With r2SCAN+U, we obtain for MnTi2GeO6 (R-3) a max. atomic moment of 4.14 μB, a saturation magnetization of 0.00 T and an energy of the lowest non-ferromagnetic order relative to the ferromagnetic state of -28 meV per magnetic atom.
With DFT (r2SCAN), we obtain for Fe3GaAs2 (R-3m) (remark: the magnetic order is undecided) a max. atomic moment of 2.92 μB, a saturation magnetization of 0.99 T and an absolute spin polarisation at the Fermi level of 27 %.
With r2SCAN+U, we obtain for Sr2YMnO5 (C2/m) a max. atomic moment of 3.18 μB, a saturation magnetization of 0.00 T and an energy of the lowest non-ferromagnetic order relative to the ferromagnetic state of -28 meV per magnetic atom.
Calculations on Mn3Fe (R-3m) with DFT (r2SCAN) yield a max. atomic moment of 3.39 μB, a saturation magnetization of 0.00 T, an absolute spin polarisation at the Fermi level of 0.00 % and an energy of the lowest non-ferromagnetic order relative to the ferromagnetic state of -107 meV per magnetic atom.
Calculations on CuCoAuSe3 (Pca21) with r2SCAN+rVV10 (remark: the magnetic order is undecided) yield a max. atomic moment of 1.10 μB, a saturation magnetization of 0.08 T, an absolute spin polarisation at the Fermi level of 26 % and an energy of the lowest non-ferromagnetic order relative to the ferromagnetic state of 0.0 meV per magnetic atom.
Calculations on Mn3Ge2Sb8 (R-3) with DFT (r2SCAN) yield a max. atomic moment of 3.96 μB, a saturation magnetization of 0.38 T, an absolute spin polarisation at the Fermi level of 88 % and an energy of the lowest non-ferromagnetic order relative to the ferromagnetic state of 29 meV per magnetic atom.
With r2SCAN+U, we obtain for In3MoO6 (R3) a max. atomic moment of 1.80 μB, a saturation magnetization of 0.00 T and an energy of the lowest non-ferromagnetic order relative to the ferromagnetic state of -3 meV per magnetic atom.
Calculations on Ga2TiO4Se (Pbcm) with r2SCAN+U+rVV10 yield a max. atomic moment of 0.34 μB, a saturation magnetization of 0.00 T, an absolute spin polarisation at the Fermi level of 0.00 % and an energy of the lowest non-ferromagnetic order relative to the ferromagnetic state of -20 meV per magnetic atom.
Calculations on Cu2MgMn3O8 (P4332) with r2SCAN+U yield a max. atomic moment of 2.79 μB, a saturation magnetization of 0.73 T and an energy of the lowest non-ferromagnetic order relative to the ferromagnetic state of 12 meV per magnetic atom. As measured, CuMg0.5Mn1.5O4 (alloy, spinel, Fd-3m) has a saturation moment per atom of 0.489 μB (4.2 K, treated at 900 C in O2, cooled very slowly).
With DFT (r2SCAN), we obtain for Ti3Nb2Mn6Sn (P-3m1) a max. atomic moment of 2.86 μB, a saturation magnetization of 0.00 T and an absolute spin polarisation at the Fermi level of 0.00 %.
Calculations on Cr2InAs3 (P1) with r2SCAN+rVV10 (remark: the magnetic order is undecided) yield a max. atomic moment of 2.95 μB, a saturation magnetization of 0.00 T, an absolute spin polarisation at the Fermi level of 20 % and an energy of the lowest non-ferromagnetic order relative to the ferromagnetic state of -28 meV per magnetic atom.
With DFT (r2SCAN), we obtain for Ba2IrO5 (Pnma) a max. atomic moment of 1.02 μB, a saturation magnetization of 0.00 T and an energy of the lowest non-ferromagnetic order relative to the ferromagnetic state of -61 meV per magnetic atom.
Calculations on Co3RhSi2 (P4/mmm) with DFT (r2SCAN) yield a max. atomic moment of 2.01 μB, a saturation magnetization of 0.74 T, an absolute spin polarisation at the Fermi level of 36 % and an energy of the lowest non-ferromagnetic order relative to the ferromagnetic state of 23 meV per magnetic atom.
With DFT (r2SCAN), we obtain for Li4Ba2Fe2Al2As5P (Pmm2) a max. atomic moment of 2.86 μB, a saturation magnetization of 0.00 T and an energy of the lowest non-ferromagnetic order relative to the ferromagnetic state of -368.1 meV per magnetic atom.
With DFT (r2SCAN), we obtain for Cu4Nb3WO12 (Cm) (remark: the magnetic order is undecided) a max. atomic moment of 0.24 μB and a saturation magnetization of 0.04 T.
Calculations on Ba3NiTe4 (Cmcm) with DFT (r2SCAN) (remark: the magnetic order is undecided) yield a max. atomic moment of 0.35 μB, a saturation magnetization of 0.00 T, an absolute spin polarisation at the Fermi level of 0.00 % and an energy of the lowest non-ferromagnetic order relative to the ferromagnetic state of -1 meV per magnetic atom.
With r2SCAN+U, we obtain for Na2Li2NiCo2W2O11 (C2) (remark: the magnetic order is undecided) a max. atomic moment of 2.49 μB, a saturation magnetization of 0.09 T and an energy of the lowest non-ferromagnetic order relative to the ferromagnetic state of -54 meV per magnetic atom.
Calculations on Mn2VS3 (R-3m) with r2SCAN+rVV10 yield a max. atomic moment of 4.24 μB, a saturation magnetization of 0.00 T and an energy of the lowest non-ferromagnetic order relative to the ferromagnetic state of -202 meV per magnetic atom.
Calculations on Mn4C (Pm-3m) with DFT (r2SCAN) yield a max. atomic moment of 4.33 μB, a saturation magnetization of 1.00 T, an absolute spin polarisation at the Fermi level of 22 % and an energy of the lowest non-ferromagnetic order relative to the ferromagnetic state of -228 meV per magnetic atom.
With r2SCAN+rVV10, we obtain for CmPS3 (P21/c) a max. atomic moment of 6.68 μB, a saturation magnetization of 0.00 T and an energy of the lowest non-ferromagnetic order relative to the ferromagnetic state of -2 meV per magnetic atom.
Calculations on CoRhGe (Cmcm) with DFT (r2SCAN) yield a max. atomic moment of 1.68 μB, a saturation magnetization of 0.00 T, an absolute spin polarisation at the Fermi level of 0.00 % and an energy of the lowest non-ferromagnetic order relative to the ferromagnetic state of -54 meV per magnetic atom.
With r2SCAN+rVV10, we obtain for cobalt disulfide (Pa-3) a max. atomic moment of 1.04 μB, a saturation magnetization of 0.28 T, an absolute spin polarisation at the Fermi level of 100 % and an energy of the lowest non-ferromagnetic order relative to the ferromagnetic state of 73.2 meV per magnetic atom. As measured, it has an ordered moment of 0.9 μB (pyrite type, for Co, neutron diffraction and NMR) and a saturation moment per atom of 0.27 μB (pyrite, given as unpaired electrons per Co, saturation magnetization).
Calculations on Fe2O(O2)2 (I422) with r2SCAN+U yield a max. atomic moment of 3.62 μB, a saturation magnetization of 0.00 T and an energy of the lowest non-ferromagnetic order relative to the ferromagnetic state of -325 meV per magnetic atom.
Calculations on Sc3WO6 (Ibca) with r2SCAN+U yield a max. atomic moment of 1.47 μB, a saturation magnetization of 0.00 T and an energy of the lowest non-ferromagnetic order relative to the ferromagnetic state of -9.7 meV per magnetic atom.
Calculations on MnCo2CuInSi (Cm) with DFT (r2SCAN) yield a max. atomic moment of 3.89 μB, a saturation magnetization of 0.99 T, an absolute spin polarisation at the Fermi level of 38 % and an energy of the lowest non-ferromagnetic order relative to the ferromagnetic state of 42 meV per magnetic atom.
With DFT (r2SCAN), we obtain for Co3Ni3Cu (P2/m) (remark: the magnetic order is undecided) a max. atomic moment of 2.04 μB, a saturation magnetization of 1.22 T, an absolute spin polarisation at the Fermi level of 54 % and an energy of the lowest non-ferromagnetic order relative to the ferromagnetic state of 0.0 meV per magnetic atom.
With DFT (r2SCAN), we obtain for manganese phosphide (P63/mmc) a max. atomic moment of 3.31 μB, a saturation magnetization of 0.00 T, an absolute spin polarisation at the Fermi level of 0.00 % and an energy of the lowest non-ferromagnetic order relative to the ferromagnetic state of -46 meV per magnetic atom. Experiment gives MnP (Pnma) an ordered moment of 1.3 μB (for Mn) and a saturation moment per atom of 0.6 μB.
With DFT (r2SCAN), we obtain for CaRu2O5 (Pnma) (remark: the magnetic order is undecided) a max. atomic moment of 0.63 μB, a saturation magnetization of 0.00 T and an energy of the lowest non-ferromagnetic order relative to the ferromagnetic state of -3 meV per magnetic atom.
Calculations on Ni2Pd5Cu4Au (P-3m1) with DFT (r2SCAN) (remark: the magnetic order is undecided) yield a max. atomic moment of 1.15 μB, a saturation magnetization of 0.20 T and an absolute spin polarisation at the Fermi level of 53 %.
Calculations on Ti2RuO7 (P21/c) with r2SCAN+rVV10 (remark: the magnetic order is undecided) yield a max. atomic moment of 0.19 μB, a saturation magnetization of 0.00 T, an absolute spin polarisation at the Fermi level of 0.00 % and an energy of the lowest non-ferromagnetic order relative to the ferromagnetic state of 0.0 meV per magnetic atom.
With DFT (r2SCAN), we obtain for SrRu2SiBi2 (P4/nmm) (remark: the magnetic order is undecided) a max. atomic moment of 0.09 μB, a saturation magnetization of 0.02 T, an absolute spin polarisation at the Fermi level of 31 % and an energy of the lowest non-ferromagnetic order relative to the ferromagnetic state of 0.0 meV per magnetic atom.
Calculations on VS2 (I-4m2) with r2SCAN+rVV10 yield a max. atomic moment of 1.03 μB, a saturation magnetization of 0.22 T, an absolute spin polarisation at the Fermi level of 99 % and an energy of the lowest non-ferromagnetic order relative to the ferromagnetic state of 25 meV per magnetic atom.